Simulation summary

HSE06 hybrid DFT run on Pb3Sn2HgS6 in C2/m finished: calculated min. direct gap = 0.722 eV, hole conductivity effective mass (directional harmonic mean) = 0.170 m0
r2SCAN meta-GGA run on tetragonal Cu2CrSiSe4 in I-42m, No. 121 finished: heat of formation = -0.41 eV per atom
MACE-MPA-0 (machine-learned potential) run on tetragonal Cu2SiTe4 in I-42m, No. 121 finished: bulk modulus B_0 = 25 GPa
HSE06 hybrid DFT run on rhombohedral lutetium oxide fluoride in R-3m, No. 166 finished: volume per atom = 12.5 Å3/atom
DFT (PBEsol) run on HgTe in P63/mmc, at 1 GPa (remark: doubtful: the k-mesh, or the interpolation on it, may be too coarse) finished: a-axis length = 4.839 angstrom, c = 6.447 angstrom, average nearest-neighbour interatomic distance = 2.794 angstrom, minimum first-shell coordination distance d_min of Te = 2.794 angstrom, maximum distance from Te to its first-shell neighbors = 2.794 angstrom
OFR2 run on tetragonal CaLiGa3 in I-4m2, No. 119 finished: density of states within about 0.2 eV of the Fermi energy = 0.345 states/eV per atom
PET-OMat-S (machine-learned potential) run on rhombohedral Co2AgSi4 in R-3m, No. 166 finished: bulk modulus B_0 = 118 GPa
SG4 run on monoclinic Cd3Zn2Te4Se in Cm, No. 8, at a pressure of 6 GPa finished: m_e* = 0.08 m0
DFT (PBEsol) run on tetragonal MnPtGa2 in P4/mmm, No. 123 (remark: not the ground state) finished: elastic constant C12 = 62.84 GPa, elastic constant C13 = 134.1 GPa, elastic constant C33 = 196.1 GPa, elastic constant C44 = 48.26 GPa, largest atomic spin magnetic moment = 2.324 μB, MAE per atom (> 0 for easy axis) = 0.213 meV per atom
SevenNet-l3i5 (machine-learned potential) run on rhombohedral CuCo4NiGa2 in R-3m, No. 166 finished: Hill shear modulus = 41.48 GPa, E_VRH = 115.6 GPa, elastic constant C11 = 314.6 GPa, elastic constant C12 = 141.2 GPa, elastic constant C13 = 92.38 GPa, elastic constant C33 = 338.2 GPa
r2SCAN meta-GGA run on monoclinic Sc6SnGeS4 in C2/m, No. 12, +2% [010] uniaxial strain, lateral dimensions fixed finished: calculated energy band gap = 0.00 eV
DFT (PBEsol) run on Si2CSn in Pmm2, at 3 GPa finished: volume per atom = 16.1 Å3/atom
SevenNet-l3i5+D3(BJ) (machine-learned potential) run on triclinic SnTeS4 in P-1, No. 2, -1% equibiaxial strain in (100) finished: volume per atom = 23.2 Å3/atom
SevenNet-l3i5 (machine-learned potential) run on Au3Ag4In2 in C2/m finished: volume per atom = 19.0 Å3/atom
GW (G0W0@HSE06) run on tetragonal BaCaZr2O6 in P4/mmm, No. 123, in the BaCaTi2O6 lattice finished: calculated min. direct gap = 5.698 eV
Stillinger-Weber (force field) run on rhombohedral cadmium(II) sulfide in R3m, No. 160, +1.5% [1-100] uniaxial strain finished: volume per atom = 25.0 Å3/atom; vs measured: unstrained CdS (F-43m): volume = 24.81 Å³/atom (diffraction)
optPBE-vdW run on rhombohedral Hf2Mn3Fe in R-3m, No. 166 finished: density of states within about 0.2 eV of the Fermi energy = 0.960 states/eV per atom, spin polarization near E_F = 1.92 %, largest atomic spin magnetic moment = 1.439 μB
r²SCAN+D3(BJ) run on triclinic CaCuAuSn2 in P1, No. 1 finished: calculated energy band gap = 0.00 eV
r2SCAN meta-GGA run on monoclinic RuFeP4 in P2/m, No. 10 finished: calculated min. direct gap = 0.816 eV
PET-OMAD-S (machine-learned potential) run on monoclinic MgLaPt in C2/m, No. 12, at a pressure of 2 GPa (remark: doubtful: it relaxed to a cell whose proportions differ from the given one's by over 8%) finished: volume per atom = 22.9 Å3/atom
r2SCAN meta-GGA run on hexagonal La3CuGeS7 in P63, No. 173 finished: calculated energy band gap = 2.07 eV; vs measured: band gap = 2.57 eV (hexagonal, approximate value)
HSE06 hybrid DFT run on orthorhombic ZrCrSb in Pnma, No. 62, -0.8% [010] uniaxial strain finished: net spin moment = 0.00 μB/atom
HSE06 hybrid DFT run on orthorhombic BaCdH4F8 in F222, No. 22, in the SrCdH4F8 lattice finished: average nearest-neighbour interatomic distance = 1.313 angstrom, average nearest-neighbor distance at the 8-coordinate Ba site = 2.590 angstrom
r²SCANh run on C8H26Al2N4 in P-1 finished: calculated min. direct gap = 4.978 eV